Simulation summary

Within GGA-PBEsol, a two-dimensional (2D) nanosheet of ReMoNb₂SeS₇ (biaxial in-plane strain ε = -1.5%) is found to have an average nearest-neighbor distance of 2.404 angstrom, a thickness excluding van der Waals radii of 3.367 angstrom, a shortest bond length from Re to its first coordination sphere of 2.347 angstrom and a longest Re–X distance (X = first-shell neighbor) of 2.477 angstrom.
Within PBE+D3(BJ), α-quartz SiO₂ ((11-20) in-plane biaxial strain of +1.5%, no out-of-plane cell relaxation) is found to have an energy difference ΔE with respect to the unstrained lattice of 2.009 meV/atom and a mean in-plane stress σ∥ (positive = tensile) of 1.615 GPa.
Ge₂In₂O₅ in P-3m1 was studied in DFT-LDA (remark: doubtful: it includes the strain energy of another functional's geometry), where its formation energy equals -1.30 eV atom⁻¹.
KMnF3 in P4/mmm was studied in GGA-PBEsol, where its magnetization M equals 0.00 Bohr magnetons per atom.
Within GGA-PBEsol, CoAgO₂ in R-3m (applied [0001]–[11-20] shear of +3%) is found to have a calculated Eg (direct) of 0.418 eV.
MoNbTaSi₆ in P222₁ (P2221 configuration, 100% heteroatomic pairs) was studied in GGA-PBE, where its volume per atom equals 14.3 Å³/atom.
Within r²SCAN, ordered W₀.₅Mo₀.₅ in Cmmm (remark: doubtful: it includes the strain energy of another functional's geometry) is found to have a formation energy of 0.01 eV atom⁻¹.
AlGaO₃ in Cm ((100)-plane biaxial strain: -0.75%) was studied in GGA-PBE, where its hole effective mass (harmonic mean over directions) equals 3.247 m_e.
LuY₃O₆ in R3 was studied in GGA-PBE, where its calculated density equals 6.160 g cm⁻³, its average nearest-neighbor distance equals 2.224 angstrom, its cell length a equals 5.764 angstrom, its c equals 15.11 angstrom and its mean distance d_avg of the 6 nearest atoms from the Lu site equals 2.265 angstrom.
Within r²SCAN, Hg₆YLu in R-3m (remark: doubtful: it includes the strain energy of another functional's geometry) is found to have a formation energy of -0.32 eV atom⁻¹.
Cu₃NiRu₂ in P-3m1 was studied in GGA-PBE, where its formation energy equals 0.16 eV atom⁻¹.
Within GGA-PBE, a two-dimensional (2D) nanosheet of SnMg₂Se₆Te is found to have an electron affinity χ of 4.56 eV.
Within rVV10, BiTeBr in Pnma is found to have a volume per atom of 34.3 Å³/atom.
ordered SnSe₀.₂₅Te₀.₇₅ in P4/mmm was studied in GGA-PBE, where its volume per atom equals 32.0 Å³/atom.
Within GGA-PBEsol, Sc₄ZnMgO₈ in F-43m is found to have a calculated Eg (direct) of 3.607 eV.
ScMg₄Na in F-43m was studied in SevenNet-0 (machine-learned potential), where its longitudinal sound speed in the polycrystalline material equals 5.476 km s⁻¹, its S-wave velocity of the polycrystalline material equals 2.762 km s⁻¹ and its Debye temperature (elastic) equals 313.4 K.
hexagonal TaSi₂ was studied in GGA-PBE, where its density of states within about 0.2 eV of the Fermi energy equals 0.350 states/eV per atom.
Nb2BAs in P63/mmc was studied in r²SCAN, where its formation energy equals -0.80 eV atom⁻¹.
Within r²SCAN, ordered Cd₀.₇₅Hg₀.₂₅S in P3m1 (+2% strain along [11-20], no Poisson relaxation) is found to have an average nearest-neighbor distance of 2.567 angstrom, a shortest bond length from Hg to its first coordination sphere of 2.581 angstrom and a longest Hg–X distance (X = first-shell neighbor) of 2.590 angstrom.
Within MACE-MPA-0 (machine-learned potential), Al₂BiGa₅O₁₂ in R3 is found to have a formation energy of -2.13 eV atom⁻¹.
Within GGA-PBE, ZrMnO₃ in R3c ((0001)-plane biaxial strain: -1%) is found to have a cell length a of 5.351 angstrom, a c of 14.75 angstrom, a calculated density of 5.290 g cm⁻³, an average nearest-neighbor distance of 2.063 angstrom, a shortest bond length from Zr to its first coordination sphere of 2.057 angstrom and a longest Zr–X distance (X = first-shell neighbor) of 2.192 angstrom.
Within GGA-PBE, Nb₂LiKO₆ in R3 is found to have a formation energy of -2.57 eV atom⁻¹.
Within EAM (force field), Mo₂Ni in P-3m1 (remark: doubtful: the cell is unstable against strain in DFT) is found to have a second-order elastic constant C44 of 36.18 GPa, a Poisson's ratio from the Hill-averaged bulk and shear moduli of 0.348, a longitudinal sound speed in the polycrystalline material of 3.994 km s⁻¹, a S-wave velocity of the polycrystalline material of 1.926 km s⁻¹ and a Debye temperature (elastic) of 258.5 K.
Measurements on TiCaO3 (Pnma) find a volume of 11.18 Å³/atom (diffraction). Within CHGNet 0.3.0 (machine-learned potential), TiCaO₃ in P4mm is found to have a volume per atom of 12.7 Å³/atom.